[DFT (r2SCAN)] CuSn2As3 in Cc: lattice parameter a = 7.212 Å, b lattice parameter = 12.49 Å, cell length c = 7.232 Å, density = 5.692 g cm⁻³, average distance from each atom to its closest neighbor = 2.457 Å, conventional unit-cell parameter β = 109.6 °
[hybrid DFT (HSE06)] Cs5HF4 in I4/m, neutral Cs self-interstitial (Cs_i), simulation box of 30 atoms: computed width of the largest electronic gap close to E_F = 3.611 eV, computed gap between the highest occupied and lowest unoccupied levels = 0.522 eV, total magnetization of the cell = 1 μB, maximum site-projected spin moment = 0.038 μB
[DFT (r2SCAN)] Mn3PtNi4 in Cmmm, Ag-on-Pt substitution (AgPt), 1/4 substitution: density of states within about 0.4 eV of the Fermi energy = 0.625 states/eV per atom, spin polarisation near the Fermi level = -34.73 %, total magnetization of the cell = 56.63 μB, maximum site-projected spin moment = 3.834 μB
[PET-OMAD-S+D3(BJ) (machine-learned potential)] Hf3PtSe8 in C2/m: formation enthalpy = -1.02 eV per atom
[MS1] Cr3Fe in R-3m: net magnetization = 0.49 μB/atom
[DFT (r2SCAN)] BaMgO2 in P3_121: elastic tensor component C44 = 45.23 GPa, ν_VRH = 0.288, isotropic aggregate V_P = 5.502 km s⁻¹, polycrystalline shear wave velocity = 3.004 km s⁻¹, Debye characteristic temperature from elastic data = 388.1 K
[DFT-PBEsol] SrRhCoAs2 in I-4m2: density of states within about 0.2 eV of the Fermi energy = 0.760 states/eV per atom, VRH shear modulus G = 36.15 GPa, Hill-averaged Young's modulus = 95.23 GPa, elastic tensor component C11 = 154.3 GPa, elastic tensor component C12 = 60.64 GPa, elastic tensor component C13 = 70.34 GPa
[hybrid DFT (HSE06)] Pb2SeTe in Pmn21, Cl substituting for Te, 1 in 8: computed width of the largest electronic gap close to E_F = 0.634 eV, computed gap between the highest occupied and lowest unoccupied levels = 0.000 eV [experiment: undoped PbSe0.5Te0.5 (alloy, Fm-3m): band gap 0.3 eV (300 K, optical gap)]
[r2SCAN+rVV10] LaCu2P2 in P-3m1: density of states within about 0.2 eV of the Fermi energy = 0.564 states/eV per atom
[r2SCAN+D4] AgCuS6 in C2/m, sheet, 1 layer: E_vac − E_F = 5.19 eV
[hybrid DFT (HSE06)] Rb3K2AuBi2 in R-3m, neutral missing Au atom (VAu), simulation box of 32 atoms: total magnetization of the cell = 1 μB, maximum site-projected spin moment = 0.193 μB
[N12] Mg6STe5 in C2/m: Debye characteristic temperature from elastic data = 312.1 K